Simulation summary

Task: estimate the GLLB-SC result for water in P42nm (+3.6% [001] uniaxial strain, lateral dimensions fixed).
Answer: computed bandgap 9.70 eV
In the lab, unstrained H2O (ice, P63/mmc) shows an optical gap of 7.4 eV (ultraviolet absorption edge).

Task: estimate the GGA-PBEsol result for Ti3MoSi3Ge in Pm (-1% uniaxial strain along [100]) (remark: doubtful: it relaxed to a cell whose proportions differ from the given one's by over 8%).
Answer: computed bandgap 0.00 eV

Task: estimate the GLLB-SC result for willemite-II silicon nitride.
Answer: computed bandgap 6.92 eV
Experimentally, Si3N4 (amorphous) has a band gap of 5.0 eV (approximate value).

Task: estimate the HSE06@PBE result for Zn5HgTe6 in Cm.
Answer: computed bandgap 1.64 eV

Task: estimate the GGA-PBEsol result for Ag3K5 in P3m1.
Answer: computed bandgap 0.00 eV

Task: estimate the LDA result for MoWN2 in Pmma ([010] axis strained uniaxially by +3%).
Answer: computed bandgap 0.00 eV

Task: estimate the GGA-PBEsol result for NbPb2ScO6 in Pmm2.
Answer: computed bandgap 2.28 eV
In the lab, NbPb2ScO6 (alloy, Pm-3m) shows a band gap of 3.2 eV (optical absorption edge).

Q: What does HSEsol give for TiSiC2 in P3m1 (P3m1 atomic arrangement with 38% mixed pairs)?
A: The computed bandgap is 1.25 eV.

Q: What does GGA-PBEsol give for Pb2SeTe in R-3m?
A: The computed bandgap is 0.42 eV.
Experimentally, PbSe0.5Te0.5 (alloy, Fm-3m) has a band gap of 0.3 eV (300 K, optical gap).

Q: What does HSE06@PBE give for Zn3Cd5Te8 in Cm?
A: The computed bandgap is 1.38 eV.

Q: What does RPBE give for As2SiWO8 in Pm?
A: The computed bandgap is 2.12 eV.

Q: What does GGA-PBE give for WSnO5 in Pmc21 ((100) plane strained biaxially by +3%, remaining dimensions unchanged)?
A: The computed bandgap is 2.06 eV.

Q: What does optB88-vdW give for WMoO6 in P21?
A: The computed bandgap is 1.26 eV.

Task: estimate the HSE06@PBE result for HfGeSi2O8 in Pmmm ([100] axis strained uniaxially by +1.2%).
Answer: computed bandgap 3.47 eV

Task: estimate the HSE result for CaLiSb in P4/nmm (under biaxial strain of +3% in the (001) plane).
Answer: computed bandgap 1.50 eV

Q: What does LDA give for InGaS2 in P-6m2?
A: The computed bandgap is 0.93 eV.

Q: What does B3LYP give for rock-salt silver chloride (under biaxial strain of +1.6% in the (111) plane)?
A: The computed bandgap is 2.69 eV.
When unstrained AgCl (Fm-3m) is measured, the band gap is 3.25 eV (indirect).

Task: estimate the GW (G0W0@PBE) result for zinc-blende tin carbide.
Answer: computed bandgap 1.28 eV

Task: estimate the GGA-PBE result for Al2PAs in R3m.
Answer: computed bandgap 1.37 eV

Q: What does B3PW91 give for MoSeTe in P63mc (+0.5% biaxial strain in the (0001) plane)?
A: The computed bandgap is 1.41 eV.

Q: What does GW (G0W0@PBE) give for Lu2O2Se in P-3m1 (remark: doubtful)?
A: The computed bandgap is 3.29 eV.

Task: estimate the HSE06@PBE result for MoWSeTe3 in P3m1 (under biaxial strain of +0.5% in the (0001) plane) (remark: doubtful: the step to a band edge, which was taken from another method's bands, may not hold here).
Answer: computed bandgap 1.03 eV

Task: estimate the GGA-PBE result for GaScN2 in R-3m.
Answer: computed bandgap 1.46 eV

Task: estimate the PBEsol+D3(BJ) result for Ca3SeTe2 in P-6m2.
Answer: computed bandgap 1.36 eV